Simulation summary

| crystal | space group | theory | low-frequency dielectric constant | lab value |
|---|---|---|---|---|
| Li8SeS3 | Pm-3m | DFT (PBEsol) | 7.6 | - |
| N2 O1 Si1 Ti1 | Cc | DFT (PBEsol) | 9.0 | - |
| Ga1 O3 Sc1 | R3c | DFT (PBEsol) | 18.0 | - |
| ordered LiTa0.5Nb0.5O3 | R3 | DFT (PBE) | 41.1 | - |
| α-KHF2 | I4/mcm | DFT (PBEsol) | 6.0 | - |
| Al1 Lu2 O6 Sc1 | R3 | DFT (PBEsol) | 16.7 | - |
| MgGeO3 | R32 | DFT (PBE) | 12.2 | MgGeO3 (Pbca): static permittivity 6.8 (polycrystal, microwave dielectric measurement) |
| ordered LiZnAs0.75P0.25 | P-43m | r2SCAN meta-GGA | 15.5 | - |
| alpha-LiAlO2 | - | DFT (PBEsol) | 11.2 | - |
| zinc-blende GeC | F-43m | DFT (PBEsol) | 11.0 | - |
| Al1 Ga1 O4 Zn1 | Imma | DFT (PBEsol) | 10.0 | - |
| B1 O1 P1 S3 | P1 | DFT (PBEsol) | 7.9 | - |